Calculated properties

V8WGe in P2/m by DFT (r2SCAN) → volume 13.6 Å³/atom
marcasite-type FeSe2 by DFT (PBEsol) → compression modulus 139 GPa [measured: bulk modulus = 114.1 GPa (marcasite, single crystal, 298 K, third-order Birch-Murnaghan fit, K0' fixed at 4.6, single-crystal X-ray diffraction)]
Be(NO3)2 in I-42d by hybrid DFT (HSE06) → calculated electronic band gap 5.87 eV
MgV3O4 in Pm-3m by r2SCAN+U → spin-spiral energy gain over the lowest collinear state 0.0 meV per magnetic atom, spin-spiral rotation angle per unit length 0 ° per nm, spin-spiral turn angle between the closest neighbors that turn, measured from collinear alignment 0.00 °
Zr4CoPd4Pb4 in P-42m by DFT (r2SCAN) → compression modulus 121 GPa
ZnMo2O4(0 0 1) slab in Fd-3m by r2SCAN+U → γ_surf 1.60 J/m2
Ba2Sb2Te5 in P21/c, (20-1) surface by DFT (r2SCAN) → γ_surf 0.26 J/m2
Cr3Mo3N5 in Cm by DFT (r2SCAN) → crystal density 7.80 g/cm3, cohesion energy 5.30 eV/atom, DOS at EF 0.285 per eV per atom
TiV2O5 in Cc by r2SCAN+U → modulus of rigidity 92 GPa, Young's modulus (Y) 240 GPa
La3MoAs5 in Pnma by r2SCAN+rVV10 → volume 25.9 Å³/atom
MgZnNiPtS4 in P42mc by r2SCAN+rVV10 → largest atomic magnetic moment 1.21 μB, spontaneous magnetization 0.00 T, energy advantage of parallel spin alignment over the best alternative arrangement -84 meV per magnetic atom
Sr4SiSe2 in C2/m by PET-MAD, harmonic, on a structure that the potential relaxed and DFT didn't → frequency of the softest zone-centre optic mode with a machine-learning interatomic potential (negative when imaginary) 12 cm^-1, highest zone-centre mode wavenumber from an ML force field neglecting LO/TO splitting 255 cm^-1, lowest cell-doubling zone-boundary phonon frequency (MLIP, imaginary modes shown as negative) 5 cm^-1, most negative phonon frequency (MLIP, 0 if no imaginary modes) 0 cm^-1, maximum phonon frequency (machine-learning potential) 263 cm^-1, average phonon frequency from a machine-learning interatomic potential 119 cm^-1
TaVB2C in P3m1 by DFT (r2SCAN) → crystal density 9.57 g/cm3, cohesion energy 7.18 eV/atom, DOS at EF 0.134 per eV per atom
Ni2OsO4 in I4_1/amd by r2SCAN+U → crystal density 8.59 g/cm3, E_compound − E_competing phases 268 meV per atom
Mo7B2 in Pmmn by DFT (r2SCAN) → formation energy per atom -0.22 eV/atom
KC12(PF6) in P-1 by r2SCAN+rVV10 → crystal density 2.22 g/cm3, E_compound − E_competing phases 46 meV per atom, cohesion energy 6.30 eV/atom, DOS at EF 0.00 per eV per atom
Ac2Fe3Si4 in Cmcm, double counting: fixed, bands: pbesol, kelvin: 600 by PBEsol+DMFT at 600 K with a fixed double counting, paramagnetic → gap in the paramagnetic DMFT spectral function 0.0 eV, DMFT mass enhancement 1.53, Sommerfeld coefficient γ per formula unit from DMFT 26.0 mJ/(mol K²), maximum persistent local moment μ_loc (one Cartesian component, paramagnetic DMFT) 0.60 μB, largest equal-time local moment along one axis in DMFT 1.89 μB
KBa2SrCrTiRu2O12 in R3m by DFT (r2SCAN) → compression modulus 133 GPa
Fr2Te in Fm-3m by DFT (r2SCAN) → compression modulus 11 GPa
BaTi2Se5 in P2_1/m by r2SCAN+rVV10 → volume 24.8 Å³/atom
FeSi3O8 in P2 by r2SCAN+U → crystal density 2.39 g/cm3, E_compound − E_competing phases 183 meV per atom
BiCu4O4 in P4/mmm by r2SCAN+rVV10 → net spin moment 0.00 μB per atom
VAs2O6 in P1 by r2SCAN+U → compression modulus 175 GPa
K2Na6Bi2O4Te3 in P-1 by hybrid DFT (HSE06) → calculated electronic band gap 1.78 eV
Co3PdCu4 in P4/mmm by DFT (r2SCAN) → compression modulus 179 GPa
NaCa3RuO6 in R-3c, double counting: following, bands: pbesol, kelvin: 600 by PBEsol+DMFT at 600 K, paramagnetic → calculated energy gap of the paramagnetic state from dynamical mean-field theory 1.2 eV, maximum persistent local moment μ_loc (one Cartesian component, paramagnetic DMFT) 2.34 μB, largest equal-time local moment along one axis in DMFT 2.66 μB
Ga6B in P1 by DFT (r2SCAN) → net spin moment 0.00 μB per atom
Cm2Zr2O7 in Fd-3m by DFT (r2SCAN) → energy advantage of parallel spin alignment over the best alternative arrangement -15.4 meV per magnetic atom
NaCdAs in P4/nmm by DFT (r2SCAN) → compression modulus 37 GPa
Fe3Co3Si2 in R3m by DFT (r2SCAN) → net spin moment 1.38 μB per atom [measured: Fe1.5Co1.5Si (alloy, Fm-3m): saturation moment per atom = 1.405 μB (1.8 K, SQUID magnetometry)]
Ru2WO6 in P-421m, double counting: fixed, bands: pbesol, kelvin: 600 by PBEsol+DMFT at 600 K with a fixed double counting → magnetic-ion PDOS normalized to the total DOS at the poorer DMFT gap edge (0 when the gap is absent or determined by a wide band) 0.00 %
Li6Mn2O5F3 in C2/m by r2SCAN+U → compression modulus 109 GPa